| compound | symmetry | method | volume [Å3/atom] | measured |
|---|---|---|---|---|
| CaScNi2Al4 | Amm2 | r2SCAN | 16.9 | - |
| Rb2CeZn3F12 | R-3m, #166 | r2SCAN | 15.3 | - |
| KPu2Br6 | P-31m | r2SCAN+U | 39.3 | - |
| RaLuAgS3 | C2/m | r2SCAN | 25.0 | - |
| Y3Fe7Cu2 | R-3m, #166 | r2SCAN | 15.8 | - |
| Sc4Ir3Zn | I4/mmm, #139 | r2SCAN | 16.9 | - |
| Li8OsO6 | P-1, #2 | r2SCAN | 8.4 | - |
| La7Fe4C9 | C2/m, #12 | r2SCAN | 17.1 | - |
| Ba2RhN | P4/mmm, #123 | r2SCAN+rVV10 | 30.3 | - |
| Ti6Co5Rh | Immm | r2SCAN | 13.6 | - |
| K2Mn2C12O12·2H2O | P21/c, #14 | r2SCAN+rVV10 | 10.9 | - |
| Mn2Pt6B | Fm-3m, #225 | r2SCAN | 14.6 | - |
| Ba4Y2Cu5PdO14 | Pmmm | r2SCAN | 13.4 | - |
| Cr6BC3 | Amm2, #38 | r2SCAN | 9.2 | - |
| Sc2Cr4Ga3C3 | C2/c | r2SCAN | 12.6 | - |
| Sr6Ag3Ge5 | Cm, #8 | r2SCAN | 27.1 | - |
| Sc3PuS4 | R-3m, #166 | r2SCAN | 18.8 | - |
| MnPt12Al3 | P4/mmm | r2SCAN | 14.8 | - |
| NaFe2I2Br6 | P-1, #2 | r2SCAN+U+rVV10 | 36.3 | - |
| Hf3Co2Cu | Cmmm, #65 | r2SCAN | 16.2 | - |
| CsFePuCl6 | C2, #5 | r2SCAN+U | 35.0 | - |
| C15H24N2O4 | P1, #1 | r2SCAN+rVV10 | 8.0 | volume = 8.55 Å³/atom (296 K, diffraction) |
| LiEuNiF6 | P-31c, #163 | r2SCAN+U | 12.5 | - |
| C18H20N8O2Pd | P-1, #2 | r2SCAN+rVV10 | 9.4 | - |
| Sr2NiZn3Ga4 | P-4m2, #115 | r2SCAN | 19.6 | - |
| La4MgZn2 | R-3m | r2SCAN | 29.6 | - |
| CaMo3(BO3)4 | C2 | r2SCAN+U | 10.9 | - |
| Ce2UAs2N2 | C2/m | r2SCAN | 20.9 | - |
| CuMn3I8 | C2/m | r2SCAN+U+rVV10 | 32.9 | - |
| BaAg6In12 | R-3m, #166 | r2SCAN | 24.6 | - |
| LiAuNpTe3 | Cmcm, #63 | r2SCAN+rVV10 | 28.9 | - |
| Ce5Nd3N8 | R-3m, #166 | r2SCAN | 16.6 | - |